Calculated properties

At the DFT-LDA level, Ti4Ir3RhSb4 (titanium iridium rhodium antimonide) (P-43m, #215) (remark: doubtful: it includes the strain energy of another functional's geometry) shows an E_form of -0.73 eV/atom.
According to rSCAN, GaAl2P2As (P3m1, #156) has a volume per atom of 21.3 Å³ per atom.
According to DFT (PBEsol), In2Ga2P3As (Cmm2, #35) (remark: without LO-TO splitting) has a highest phonon wavenumber at q = 0 (without LO–TO splitting) of 333 cm-1.
According to DFT (PBEsol), Fr2RhF5 (francium rhodium fluoride) (P4/mmm, #123) (under biaxial strain of -3% in the (001) plane) has a magnetic moment per atom of 0.03 μ_B/atom.
At the EAM (force field) level, Ag10PtAu intermetallic (Fmmm, #69) (under biaxial strain of +3% in the (100) plane) shows a strain energy of 13.66 meV per atom and a mean in-plane normal stress in the tension-positive convention of 4.134 GPa.
At the PET-OMat-S (machine-learned potential) level, TiRh2Ge2 (I4/mmm) shows a volume per atom of 16.3 Å³ per atom.
At the PET-OMAD-S+D3(BJ) (machine-learned potential) level, stishovite (SiO2) (-1% uniaxial strain parallel to [100]) shows a Tr(κL)/3 at 300 K of 97.05 W/m·K, a lattice thermal conductivity perpendicular to the c axis at 300 K of 79.95 W/m·K, a κL,c(300 K) of 131.2 W/m·K and a mean phonon thermal conductivity κph at 300 K, excluding phonon-isotope scattering of 99.48 W/m·K. Experimentally, unstrained SiO2 (P42/mnm) has a thermal conductivity of 80 W/(m K) (single crystal, 295 K, time-domain thermoreflectance).
According to OFR2, beta-ZrSi (Cmcm, #63) (under biaxial strain of +2% in the (010) plane) has a volume per atom of 17.9 Å³ per atom. Experimentally, unstrained ZrSi (Cmcm) has a volume of 17.49 Å³/atom (diffraction).
At the MACE-MPA-0 (machine-learned potential) level, Fe2Pt2Al intermetallic (C2/m, #12) shows a G_VRH of 59.27 GPa, an isotropic Young's modulus in the Voigt–Reuss–Hill (VRH) scheme of 160.9 GPa, a ν_VRH of 0.357, a polycrystalline longitudinal sound velocity of 4.603 km s⁻¹, a polycrystalline transverse sound velocity of 2.170 km s⁻¹ and an elastic Debye temperature θD of 302.0 K.
According to DFT-LDA, vacancy-ordered double perovskite Rb2SnBr6 (under biaxial strain of +2.25% in the (001) plane) has a computed E_gap of 1.06 eV.
At the rMS-RPBEl level, dhcp Pd shows a mean density of states in a window of roughly ±0.2 eV centred on EF of 2.071 states/eV per atom and an average Fermi velocity of 2.486 10⁵ m/s.
According to r2SCAN meta-GGA, MoPt3 intermetallic (I4/mmm, #139) has a volume per atom of 15.2 Å³ per atom.
At the PET-OMAD-S (machine-learned potential) level, LuWN3 (Ama2) shows a G_VRH of 60.26 GPa, an isotropic Young's modulus in the Voigt–Reuss–Hill (VRH) scheme of 153.3 GPa, a ν_VRH of 0.272, a polycrystalline longitudinal sound velocity of 4.490 km s⁻¹, a polycrystalline transverse sound velocity of 2.512 km s⁻¹ and an elastic Debye temperature θD of 345.9 K.
According to DFT (PBEsol), Ti2Mo2CN (Imm2) has an E_form of -0.68 eV/atom.
According to r2SCAN meta-GGA, Mn2FeAl3 intermetallic (P4/mmm, #123) (+4.5% [001]/[110] shear strain) has a mean density of states in a window of roughly ±0.2 eV centred on EF of 0.490 states/eV per atom, a spin polarization near EF of -34.49 %, a maximum spin magnetic moment on a single atom of 2.767 μB, a strain energy of 36.62 meV per atom and a shear stress of 5.540 GPa.
At the DFT (PBEsol) level, Mg4IrMn intermetallic (I422, #97) shows a volume per atom of 18.7 Å³ per atom.
At the DFT (PBEsol) level, MgAgSn intermetallic (P63/mmc, #194) (remark: doubtful: the cell is unstable against strain in DFT) shows a stiffness matrix element C11 of 38.05 GPa, a stiffness matrix element C12 of 111.3 GPa, a stiffness matrix element C13 of 54.33 GPa, a stiffness matrix element C33 of 71.27 GPa and a stiffness matrix element C44 of 2.36 GPa.
At the DFT-LDA level, Ti4SSe7 (P3m1, #156) shows a mean density of states in a window of roughly ±0.4 eV centred on EF of 0.425 states/eV per atom.
At the MS-B86bl level, tetragonal ZrO2 shows a computed E_gap of 4.40 eV. Measurements on ZrO2 (P42/nmc) find a band gap of 5.8 eV (tetragonal).
According to DFT-LDA, B4PAs2Sb (Pmm2, #25) (remark: without LO-TO splitting) has a highest phonon wavenumber at q = 0 (without LO–TO splitting) of 769 cm-1.
At the r2SCAN meta-GGA level, RhCoP (rhodium cobalt phosphide) (P4/nmm, #129) shows a mean density of states in a window of roughly ±0.2 eV centred on EF of 0.738 states/eV per atom.
At the DFT (PBEsol) level, rhombohedral KNbO3 (R3m, #160) (+4.5% [11-20]/[1-100] shear strain) shows a minimum optical phonon frequency ω_min at the Γ point (imaginary modes negative) of 99.78 cm-1, an average electronic part of the relative permittivity of 5.525 and a long-wavelength refractive index n∞ averaged over polarisation directions of 2.350. Experiment gives unstrained KNbO3 (Amm2) an electronic permittivity of 4.69. Experiment gives unstrained KNbO3 (amorphous) a refractive index of 2.119 (barrier layer amorphised by He ion implantation, waveguide mode profiling).
According to mBEEF, KHg2AlS4 (I222) (at 1.5 GPa) has a computed E_gap of 2.08 eV.
According to r2SCAN meta-GGA, Ti6Ga2BC (Fm-3m, #225) has an E_form of -0.61 eV/atom.